With GGA-PBEsol, we obtain for F4Na2Pd (space group P21/c) an atomic volume of 14 Å³ per atom.

In experiments on BN (F-43m), the volume is 5.91 Å³/atom (diffraction). With DFT-LDA, we obtain for BN (space group P-6m2) an atomic volume of 9 Å³ per atom.